Computed values

Task: estimate the r²SCAN result for monoclinic AgSeO₃ (P2₁/m) (remark: without LO-TO splitting).
Answer: highest zone-center phonon 814 cm-1

Task: estimate the r²SCAN result for tetragonal Ba₃PdO₄ (I4/mmm) (remark: without LO-TO splitting).
Answer: highest zone-center phonon 589 cm-1

Q: What does PBEsol give for tetragonal Rb₂Ba₂BiSb (P4̄m2) (on the lattice of K2Ba2BiSb) (remark: without LO-TO splitting)?
A: The highest zone-center phonon is 114 cm-1.

Q: What does PET-MAD-S 1.6 (machine-learned potential) give for trigonal Cu₂HfP₂ (P3̄m1) (at 4 GPa) (remark: without LO-TO splitting)?
A: The highest zone-center phonon is 381 cm-1.

Task: estimate the PET-OMAD-S (machine-learned potential) result for monoclinic ordered Hf₀.₅Ti₂.₅MoGa₂ (C2/m) (remark: without LO-TO splitting).
Answer: highest zone-center phonon 299 cm-1

Task: estimate the rVV10 result for monoclinic SnPtS₂Se₂ (C2/m) (+0.8% uniaxial strain along [001]) (remark: without LO-TO splitting).
Answer: highest zone-center phonon 295 cm-1

Task: estimate the HSE06+D3(BJ) result for hexagonal W₂C₃ (P6₃/mmc) (on the lattice of W2N3) (remark: without LO-TO splitting).
Answer: highest zone-center phonon 757 cm-1

Q: What does rVV10 give for HfTe2 (P-3m1) (at 1 GPa) (remark: without LO-TO splitting)?
A: The highest zone-center phonon is 173 cm-1.

Task: estimate the HSE06 result for tetragonal Hf₂GaPb₃ (P4̄m2) (at 3 GPa) (remark: without LO-TO splitting).
Answer: highest zone-center phonon 157 cm-1

Q: What does PBEsol give for LiAlI4 (I-4) (remark: without LO-TO splitting)?
A: The highest zone-center phonon is 334 cm-1.

Task: estimate the r²SCAN+rVV10 result for monoclinic Sn₃Ge₃Se₂Te₄ (Cm) (at 4.5 GPa) (remark: without LO-TO splitting).
Answer: highest zone-center phonon 180 cm-1

Q: What does LDA give for hexagonal TiZnAl (P6̄m2) (remark: without LO-TO splitting)?
A: The highest zone-center phonon is 385 cm-1.

Task: estimate the PET-MAD-S 1.6 (machine-learned potential) result for monoclinic Cd₂Sn₂AsBiSb₂ (C2) (on the lattice of Zn2Sn2AsBiSb2) (remark: without LO-TO splitting).
Answer: highest zone-center phonon 235 cm-1

Q: What does PBEsol give for rhombohedral GdGa₃O₆ (R3) (-1.2% uniaxial strain along [0001]) (remark: without LO-TO splitting)?
A: The highest zone-center phonon is 672 cm-1.

When unstrained Cu2ZnSnS4 (I-4) is measured, the highest zone-centre phonon is 352 cm⁻¹ (single crystal, polarised Raman scattering).
Q: What does r²SCAN give for PMCA copper zinc tin sulfide (-2.4% biaxial strain in the (001) plane) (remark: without LO-TO splitting)?
A: The highest zone-center phonon is 341 cm-1.

Q: What does PBEsol give for monoclinic AlCo₃Pt₂ (P2/m) (on the lattice of FeCo3Pt2) (remark: without LO-TO splitting)?
A: The highest zone-center phonon is 356 cm-1.

Task: estimate the BEEF-vdW result for tetragonal V₂Co (I4/mcm) (remark: without LO-TO splitting).
Answer: highest zone-center phonon 379 cm-1

Q: What does SevenNet-l3i5 (machine-learned potential) give for monoclinic Na₂H₂SSe (Pm) (remark: doubtful: it relaxed to a cell whose proportions differ from the given one's by over 8%; without LO-TO splitting)?
A: The highest zone-center phonon is 2552 cm-1.

Task: estimate the PET-OMAD-S (machine-learned potential) result for hexagonal MgCdZnTe₃ (P6₃mc) (remark: without LO-TO splitting).
Answer: highest zone-center phonon 275 cm-1

Task: estimate the r²SCAN result for Sn3Si2 (Imm2) (+1% uniaxial strain along [010], other dimensions held) (remark: without LO-TO splitting).
Answer: highest zone-center phonon 382 cm-1

Task: estimate the r²SCAN result for orthorhombic La₃As₂Se (Immm) (remark: without LO-TO splitting).
Answer: highest zone-center phonon 167 cm-1

Task: estimate the PET-OMat-S (machine-learned potential) result for tetragonal RhIr₂Al₃ (P4/mmm) (remark: without LO-TO splitting).
Answer: highest zone-center phonon 398 cm-1

Q: What does r²SCAN give for CsCdP (P4/nmm) (remark: without LO-TO splitting)?
A: The highest zone-center phonon is 244 cm-1.

Task: estimate the PBEsol result for tetragonal Ba₂H₂BrI (P4mm) (remark: without LO-TO splitting).
Answer: highest zone-center phonon 832 cm-1

Q: What does rev-vdW-DF2 give for Zr2N (P42/mnm) (remark: without LO-TO splitting)?
A: The highest zone-center phonon is 550 cm-1.

In the lab, unstrained InP (zinc blende (B3), F-43m) shows a highest zone-centre phonon of 306.9 cm⁻¹ (confocal micro-Raman).
Task: estimate the HSE06 result for cubic indium(III) phosphide (Fm3̄m) (on the lattice of ScP) (remark: without LO-TO splitting).
Answer: highest zone-center phonon 212 cm-1

Task: estimate the PET-OMat-S (machine-learned potential) result for MgMoN2 (P63/mmc) (+0.8% biaxial strain in the (11-20) plane) (remark: without LO-TO splitting).
Answer: highest zone-center phonon 735 cm-1

Task: estimate the EAM (force field) result for rhombohedral ZrTiFeAl₃ (R3m) (remark: doubtful: it relaxed to a cell whose proportions differ from the given one's by over 8%; without LO-TO splitting).
Answer: highest zone-center phonon 438 cm-1

Q: What does r²SCAN give for rhombohedral Ba₂PdCu (R3m) (remark: without LO-TO splitting)?
A: The highest zone-center phonon is 153 cm-1.

Q: What does PET-OMAD-S (machine-learned potential) give for Au3AgCu2 (P4/mmm) (remark: without LO-TO splitting)?
A: The highest zone-center phonon is 196 cm-1.

Task: estimate the PBEsol result for rhombohedral Y₃Sc₂Ga₂N₇ (R3̄m) (remark: without LO-TO splitting).
Answer: highest zone-center phonon 616 cm-1

Q: What does r²SCAN+D3(BJ) give for monoclinic Al₂Se₅ (C2/m) (remark: without LO-TO splitting)?
A: The highest zone-center phonon is 460 cm-1.